In experiments on MnN (theta-MnN, tetragonally distorted NaCl type, I4/mmm), the ordered moment is 3.3 μB (for Mn, 300 K, neutron powder diffraction). According to hybrid DFT (HSE06), MnN (P-62m) has a N(E) within ~0.2 eV of E$_{F}$ of 0.253 states/eV per atom, a degree of spin polarisation around E$_{F}$ of 74.06 % and a maximum local spin moment of 4.085 Bohr magnetons.

When unstrained Sr2Cr3As2O2 (I4/mmm) is measured, the ordered moment is 3.34 μB (for Cr, neutron powder diffraction). At the DFT-PBEsol level, tetragonal Sr$_{2}$Cr$_{3}$As$_{2}$O$_{2}$ (I$\bar{4}$m2, No. 119) ((001) in-plane biaxial strain of -3%, no out-of-plane cell relaxation) shows a N(E) within ~0.2 eV of E$_{F}$ of 0.570 states/eV per atom, a degree of spin polarisation around E$_{F}$ of 49.61 %, a maximum local spin moment of 2.571 Bohr magnetons, a strain energy E$_{s}$ of 23.99 meV per atom and an avg. in-plane stress (+ = tension) of -8.490 GPa.

At the HSEsol level, monoclinic Ti$_{2}$MoSi$_{2}$ (C2/m, No. 12) (in the unit cell of Ti$_{2}$MoAl$_{2}$) shows a N(E) within ~0.2 eV of E$_{F}$ of 0.738 states/eV per atom.

According to OFR2, rhombohedral Sc$_{2}$InSb (R$\bar{3}$m, No. 166) has a N(E) within ~0.2 eV of E$_{F}$ of 0.441 states/eV per atom and a mean Fermi velocity ⟨v$_{F}$⟩ of 5.277 10⁵ m/s.

According to DFT-PBEsol, tetragonal WPt$_{2}$Cu (P4/mmm, No. 123) (+1.5% biaxial strain parallel to (100)) has a N(E) within ~0.2 eV of E$_{F}$ of 0.471 states/eV per atom, a mean Fermi velocity ⟨v$_{F}$⟩ of 5.510 10⁵ m/s, a strain energy E$_{s}$ of 8.931 meV per atom and an avg. in-plane stress (+ = tension) of 6.685 GPa.

According to DFT-PBEsol, orthorhombic ordered ZrTa$_{0.5}$Nb$_{0.5}$Ge (Immm, No. 71) (+1.5% biaxial strain parallel to (001)) has a N(E) within ~0.2 eV of E$_{F}$ of 0.494 states/eV per atom, a strain energy E$_{s}$ of 8.468 meV per atom and an avg. in-plane stress (+ = tension) of 4.716 GPa.

According to DFT-PBEsol, orthorhombic CuPtAl$_{2}$ (Cmmm, No. 65) (remark: doubtful: it relaxed to a cell whose proportions differ from the given one's by over 8%) has a N(E) within ~0.2 eV of E$_{F}$ of 0.249 states/eV per atom, a mean Fermi velocity ⟨v$_{F}$⟩ of 10.46 10⁵ m/s, a polycrystalline shear modulus in the Voigt-Reuss-Hill approximation of 49.05 GPa, a Young's modulus (Voigt–Reuss–Hill average) of 134.0 GPa, a polarization-averaged intraband plasma energy of 7.439 eV and a Drude plasma frequency for light polarized in the basal plane of 7.156 eV.

According to DFT-PBEsol, tetragonal P$_{2}$O$_{2}$Te (I4/mmm, No. 139) has a N(E) within ~0.2 eV of E$_{F}$ of 0.234 states/eV per atom.

According to rVV10, rhombohedral SrNiCuZn (R3m, No. 160) has a N(E) within ~0.2 eV of E$_{F}$ of 0.483 states/eV per atom and a mean Fermi velocity ⟨v$_{F}$⟩ of 5.102 10⁵ m/s.

At the hybrid DFT (HSE06) level, YCuIn (P63/mmc) shows a N(E) within ~0.2 eV of E$_{F}$ of 0.477 states/eV per atom, a polycrystalline shear modulus in the Voigt-Reuss-Hill approximation of 43.63 GPa, a Young's modulus (Voigt–Reuss–Hill average) of 108.7 GPa, a C11 of 147.8 GPa, a C12 of 56.94 GPa and a C13 of 41.30 GPa.

At the DFT-PBEsol level, La2AgNiSb2 (P-6m2) shows a N(E) within ~0.2 eV of E$_{F}$ of 0.924 states/eV per atom, a polycrystalline shear modulus in the Voigt-Reuss-Hill approximation of 31.73 GPa, a Young's modulus (Voigt–Reuss–Hill average) of 84.01 GPa, a C11 of 143.5 GPa, a C12 of 86.71 GPa and a C13 of 56.12 GPa.

At the hybrid DFT (HSE06) level, tetragonal Mo$_{7}$Ir (I4/mmm, No. 139) shows a N(E) within ~0.2 eV of E$_{F}$ of 0.808 states/eV per atom.